Simulation summary

When hexagonal Fe2Mo in P6_3/mmc is calculated with SevenNet-l3i5 (machine-learned potential), the cell volume per atom is 12.2 A^3/atom.
When cubic CoCs2F6In in Fm-3m is calculated with GGA-PBEsol (remark: doubtful), the cell volume per atom is 16.7 A^3/atom.
We ran GGA-PBEsol on Ti2CSi in R-3m (-0.75% biaxial strain in the (10-10) plane) and found that its cell volume per atom is 12.6 A^3/atom.
We ran GGA-PBEsol on HfGe3O8 in C2/m and found that its cell volume per atom is 10.1 A^3/atom.
We ran BLYP on orthorhombic ordered Hf0.5Zr0.5O2 in Pmmn and found that its cell volume per atom is 11.8 A^3/atom.
When ceria (CeO2) in Fm-3m is calculated with DFT-LDA, the cell volume per atom is 12.9 A^3/atom. When it is measured, the volume is 13.18 Å³/atom (298 K, diffraction).
We ran PET-OMat-S (machine-learned potential) on rhombohedral AgSn in R-3m and found that its cell volume per atom is 22.8 A^3/atom.
When D022 Al3Mo (-0.8% uniaxial strain along [110]) is calculated with r2SCAN meta-GGA, the cell volume per atom is 14.8 A^3/atom. When unstrained Al3Mo (Cm) is measured, the volume is 15.11 Å³/atom (diffraction).